First-principles data

| crystal | symmetry | case | expt. | functional | result |
|---|---|---|---|---|---|
| LiV4O5 | P-1 | - | - | DFT (r2SCAN) | volumetric mass density 5.17 g/cm³; cohesive energy per atom 5.82 eV per atom; electronic density of states at the Fermi level N(E_F) 0.229 per eV per atom |
| PaNi2B2C | I4/mmm | - | - | DFT (r2SCAN) | formation energy from the elements -0.5 eV per atom |
| SiOS | Cmc2_1 | - | - | r²SCAN+D4 | volumetric mass density 2.30 g/cm³; ΔE vs. competing phases 39 meV/atom |
| CoCu2Al2 | I4/mmm | - | - | DFT (r2SCAN) | largest atomic magnetic moment 0.79 μ_B; μ_0M 0.00 T; magnitude of the spin polarization at the Fermi level 0.0 %; E(lowest non-FM order) − E(FM) -8.4 meV per magnetic atom |
| Cs2RbK(O2)2 | C2 | - | - | DFT (r2SCAN) | formation energy from the elements -1.1 eV per atom |
| RbOCN | Pbcm | - | - | DFT (r2SCAN) | ε_elec from r2SCAN 2.34 |
| UO2(OH)2·H2O | Cc | - | - | r²SCAN+rVV10 | magnetization M 0.0 Bohr magnetons per atom |
| Cs3AuC4 | Pmmm | - | - | hybrid DFT (HSE06) | magnetization M 0.0 Bohr magnetons per atom |
| Hg3PtO2Br2 | C2/c | - | - | r²SCAN+D4 | magnetization M 0.0 Bohr magnetons per atom |
| KNdTiO4 | P4/nmm | - | - | r²SCAN+rVV10 | incompressibility 111 GPa |
| Mo4CrGeB2 | I4/mcm | no spin | - | DFT (r2SCAN) | shear modulus 134 GPa; Young's modulus 346 GPa |
| Os2NbIn | Fm-3m | - | - | DFT (r2SCAN) | average volume per atom 16 Å³ per atom |
| Rb2AgFeCl6 | R3m | - | - | r²SCAN+U+rVV10 | volumetric mass density 3.55 g/cm³; electronic density of states at the Fermi level N(E_F) 0.11 per eV per atom |
| MnSe | Cc | - | MnSe (Fm-3m): density 5.59 g/cm³, cohesive energy 680 kJ/mol (heats of formation) | DFT (r2SCAN) | volumetric mass density 4.35 g/cm³; ΔE vs. competing phases 82 meV/atom; cohesive energy per atom 3.74 eV per atom |
| K2LiLuBi2 | P-4m2 | - | - | r²SCAN+rVV10 | volumetric mass density 5.51 g/cm³; ΔE vs. competing phases -42 meV/atom; cohesive energy per atom 2.92 eV per atom |
| LiLa2H4 | I4/mmm | - | - | DFT (r2SCAN) | formation energy from the elements -0.5 eV per atom |
| V3W2Os3 | Pm | - | - | DFT (r2SCAN) | average volume per atom 14 Å³ per atom |
| Na2Nb3B14 | P6/mmm | - | - | DFT (PBE) | average volume per atom 9 Å³ per atom |
| NaScSnF6 | C2/c | - | - | DFT (r2SCAN) | formation energy from the elements -3.3 eV per atom |
| CsSr2ReO6 | P4/n | - | - | hybrid DFT (HSE06) | calculated bandgap 3.1 eV |
| NaSr2Cd2Bi4 | C2/m | - | - | DFT-LDA | magnetization M 0.0 Bohr magnetons per atom |
| ThV2Ge2 | I4/mmm | - | - | DFT (r2SCAN) | formation energy from the elements -0.6 eV per atom |
| Li2BaCl4 | I-42m | compare: mixture | - | PBE against the same mixture | PBE decomposition energy E_d (compound minus competing-phase mixture) 126 meV/atom |
| MgAgSb | Cmcm | - | MgAgSb (I-4c2): volume 22.27 Å³/atom (diffraction) | DFT (r2SCAN) | average volume per atom 23 Å³ per atom |
| double perovskite Sr2CuWO6 | - | - | - | DFT (r2SCAN) | calculated bandgap 1.2 eV |
| Cs3Au2Cl | P-3m1 | - | - | DFT (r2SCAN) | volumetric mass density 6.04 g/cm³; ΔE vs. competing phases 14 meV/atom; cohesive energy per atom 2.67 eV per atom |
| MgZnVO4 | P4122 | - | - | r²SCAN+U | average volume per atom 10 Å³ per atom |
| Cu6TaVS8 | F-43m | gap: HSE06, wavelength: 589, thickness: 500 | - | r²SCAN with independent particles and HSE06's gap, at long wavelengths | zero-frequency IPA refractive index n(0) 2.56; zero-frequency birefringence at the independent-particle level 0.000 |
| Co2VSb | Fm-3m | - | - | DFT (r2SCAN) | magnetization M 1.0 Bohr magnetons per atom |
| inverse spinel CuFe2O4 | Imma | double counting: following, kelvin: 600 | - | PBEsol+DMFT at 600 K | share of the density of states projected onto magnetic ions at the poorer gap edge in dynamical mean-field theory (0 if there is no gap or a wide band sets it) 20 % |
| K2FeTcO6 | Fm-3m | - | - | r²SCAN+U | volumetric mass density 4.55 g/cm³; ΔE vs. competing phases 144 meV/atom |
| Sr3BiMn3N3 | Fmmm | - | - | DFT (r2SCAN) | average volume per atom 19 Å³ per atom |